Th3P4-type La<sub>3</sub>Te<sub>4</sub> by RPBE → E<sub>form</sub> -1.57 eV per atom
KV4O10 in Cmcm by rev-vdW-DF2 → E<sub>form</sub> -2.49 eV per atom
Na<sub>2</sub>SrGeS<sub>4</sub> in No. 161 by rev-vdW-DF2 → E<sub>form</sub> -1.26 eV per atom
half-Heusler ZrNiSn in No. 216 by B3LYP → E<sub>form</sub> -0.76 eV per atom
SiP<sub>2</sub>O<sub>7</sub> in No. 205 by rVV10 → E<sub>form</sub> -2.29 eV per atom
ytterbium boride (YbB<sub>6</sub>) in No. 221 by HSEsol → lattice parameter a 4.112 Å; vs expt.: a = 4.14 Å (cubic)
B2 IrAl in No. 221 by LAK → lattice parameter a 3.002 Å; vs expt.: a = 2.988 Å (B2, Ir-rich, nominal 49 at.% Al, ingot alloy, XRD)
cesium copper chloride (Cs<sub>2</sub>CuCl<sub>4</sub>) in No. 62 by BEEF-vdW → longitudinal wave velocity v<sub>l</sub> 2.32 km s⁻¹, transverse speed of sound 1.13 km s⁻¹, Debye temperature 113 K
Y<sub>3</sub>Ga<sub>5</sub>O<sub>12</sub> garnet by HSE06+D3 → elastic stiffness constant C<sub>33</sub> 301 GPa, elastic stiffness constant C<sub>44</sub> 97.2 GPa, elastic stiffness constant C<sub>66</sub> 97.2 GPa; vs expt.: C44 = 95.5 GPa (garnet)
D022 VPt3 in I4/mmm by HSEsol → lattice parameter a 3.844 Å, lattice constant c 7.813 Å; vs expt.: a = 3.861, c = 7.824 Å (diffraction)
gadolinium nitride (GdN) in No. 225 by r²SCAN+D4 → lattice parameter a 4.959 Å; vs expt.: a = 4.999 Å
cubic ZrC, on the r2SCAN structure by HISS → calculated energy band gap 0.00 eV
B11 TiAu by AM05 → E<sub>form</sub> -0.46 eV per atom
beta-HfB<sub>2</sub>O<sub>5</sub> by HSE06 → bulk elastic modulus 240 GPa; vs expt.: bulk modulus = 223 GPa (single crystal, synchrotron single-crystal X-ray diffraction in a diamond anvil cell)
rhodochrosite (MnCO3) by PBE+D3 (remark: D3 may have made this false) → elastic stiffness constant C<sub>33</sub> 120 GPa, elastic stiffness constant C<sub>44</sub> 39.4 GPa, elastic stiffness constant C<sub>66</sub> 57.9 GPa; vs expt.: C33 = 133 GPa (Brillouin scattering), C44 = 44.5 GPa (Brillouin scattering), C66 = 66 GPa (Brillouin scattering)
orthorhombic EuF<sub>3</sub> by vdW-DF-cx → calculated energy band gap 0.00 eV
Fe3Si in Fm-3m by revPBE → bulk elastic modulus 209 GPa
KV<sub>2</sub>O<sub>4</sub>(IO<sub>3</sub>)<sub>3</sub> in No. 46 by PBE → V/N 16.0 Å3/atom; vs expt.: volume = 15.30 Å³/atom (293 K, diffraction)
rutile MnF<sub>2</sub> by r²SCAN+D4 → lattice parameter a 4.854 Å, lattice constant c 3.290 Å; vs expt.: a = 4.875 Å (rutile)
NaCaB<sub>5</sub>O<sub>6</sub>(OH)<sub>6</sub>·5H<sub>2</sub>O in No. 2 by r²SCAN0 → lattice parameter a 6.594 Å, b lattice parameter 8.726 Å, lattice constant c 12.724 Å, unit cell angle ∠(b, c) 105.21 °, lattice angle β 90.41 °, γ 108.97 °
nickel silicide (Ni<sub>31</sub>Si<sub>12</sub>) in No. 150 by PBEsol → V/N 10.6 Å3/atom; vs expt.: volume = 11.01 Å³/atom (diffraction)
LaPdBi intermetallic in No. 216 by r²SCAN+rVV10 → calculated energy band gap 0.35 eV; vs expt.: band gap = 0.05 eV (polycrystal, thermal activation of resistivity above room temperature)
Na<sub>2</sub>Zn<sub>3</sub>(SeO<sub>3</sub>)<sub>4</sub> in No. 15 by r²SCAN+rVV10 → calculated min. direct gap 4.13 eV
Ba<sub>2</sub>ZnSi<sub>2</sub>O<sub>7</sub> in No. 15 by revPBE+D3 → calculated min. direct gap 4.42 eV